{"formula": "AlPtNiZn", "sg": "I-4m2", "xc": "LDA (VWN)", "theoretical bandgap [eV]": 0.00}
{"formula": "ZrV3C4", "sg": "Pmm2", "xc": "optB86b-vdW", "theoretical bandgap [eV]": 0.00}
{"formula": "ordered Al0.5Ga0.5N", "sg": "P4/mmm", "xc": "r2SCAN+D3(BJ)", "ΔE_mix vs. Fm-3m AlN and Fm-3m GaN [meV atom⁻¹]": 42.62}
{"formula": "ScMn5", "sg": "F-43m", "xc": "DFT-r2SCAN", "remark": "not the ground state; doubtful", "DOS within ~0.2 eV of E_F [states/eV per atom]": 0.730, "spin polarization near E_F [%]": -27.43, "max. atomic spin moment m_s [Bohr magnetons]": 4.581}
{"formula": "rhombohedral LaCrO3", "xc": "PBEsol+SOC", "remark": "not the ground state", "total magnetic moment per atom [μB/atom]": 0.60}
{"formula": "Cs2HgClBr3", "sg": "Immm", "case": "-0.5% (100) biaxial strain", "xc": "DFT-r2SCAN", "longest Cl bond length in the first coordination shell [angstrom]": 2.772, "lattice strain perpendicular to the (100) planes [%]": 0.407}
{"formula": "Sr2InO4", "sg": "I4/mmm", "xc": "SevenNet-0 (machine-learned potential)", "heat of formation [eV atom⁻¹]": -2.09}
{"formula": "Cu4Zn2Si2Se7S", "sg": "Pm", "xc": "PET-OMAD-S (machine-learned potential)", "v_t (polycrystal) [km/s]": 2.427, "elastic Debye temperature θ_D [K]": 296.2}
{"formula": "SnTiO3", "sg": "P21/m", "case": "-1.2% (010) biaxial strain", "xc": "LDA+U", "theoretical bandgap [eV]": 2.25, "lab value": "unstrained SnTiO3 (R-3): band gap 1.82 eV (powder, diffuse reflectance)"}
{"formula": "Hf3TaCN3", "sg": "Pmm2", "xc": "PET-OMAD-S (machine-learned potential)", "polycrystalline shear modulus in the Voigt-Reuss-Hill approximation [GPa]": 153.8, "Young's modulus E in the Hill approximation [GPa]": 387.6, "Poisson's ratio (Hill)": 0.260, "isotropic aggregate V_P [km/s]": 5.793, "v_t (polycrystal) [km/s]": 3.299, "elastic Debye temperature θ_D [K]": 486.3}
{"formula": "MgCdZnSe3", "sg": "P3m1", "xc": "DFT-PBEsol", "remark": "without LO-TO splitting", "highest Γ-point phonon frequency [cm⁻¹]": 298}
{"formula": "ZrAgAl", "sg": "I4mm", "xc": "r2SCAN+D3(BJ)-ATM", "ρ_0λ within the basal plane [10⁻¹⁶ Ω m²]": 14.54, "c-axis resistivity scaling figure of merit (ρ_0λ) [10⁻¹⁶ Ω m²]": 19.96}